First-principles data

hcp Sc by PBE -> bulk elastic modulus 54 GPa [lab value: bulk modulus = 56.6 GPa (α, close-packed hexagonal, 300 K)]
GaSe, sheet, +2.25% biaxial strain in its plane by PBEsol+D3 -> computed minimum direct band gap 1.773 eV
In2Ga3As3Bi2 [No. 160], at the lattice parameters of In2Ga3As3Sb2 by MS2 -> density of states N(E) averaged over approximately E_F ± 0.2 eV 0.122 states/eV per atom
CdS (cadmium sulfide) [No. 187] by PBE (remark: doubtful) -> density of states N(E) averaged over approximately E_F ± 0.2 eV 0.135 states/eV per atom
SnGe3Si2N8 [No. 6], uniaxial strain ε = -1.5% along [100] by PBEsol -> longest Si–neighbour distance in the first coordination sphere 1.806 Å, average transverse strain 0.356 %
Ga3B2NP4 [No. 160], [0001], [11-20] shear strain component = +6.75% by r²SCAN -> mean nearest-neighbour (NN) spacing 1.991 Å, smallest first-neighbour distance of gallium 2.067 Å, longest Ga–neighbour distance in the first coordination sphere 2.329 Å
intermetallic NiCu [No. 187] by SevenNet-0 (machine-learned potential) -> energy per atom referenced to the P4/nmm structure 8.58 meV per atom
Fe2GeO4 [No. 227] by PBEsol -> lattice parameter a 8.344 Å, density 5.678 g/cc, mean nearest-neighbour (NN) spacing 1.876 Å [lab value: a = 8.413 Å (single crystal, single-crystal structure determination), density = 5.51 g/cm³ (spinel, X-ray density, natural brunogeierite)]
GaZnInO4 (gallium zinc indium oxide) [No. 160] by LDA -> average volume per atom 11 A^3/atom
akimotoite (MgSiO3) [R-3], +2% uniaxial strain along [0001] by HSE06@PBE -> computed minimum direct band gap 7.932 eV [lab value: unstrained MgSiO3 (enstatite, Pbca): band gap = 8.8 eV (300 K, normal-incidence specular reflectance)]
CNH6F, sheet by HSEsol -> computed E_gap 6.6 eV
SnBaN2C2S2Cl2 [No. 6] by PBEsol -> electron effective mass 0.87 mₑ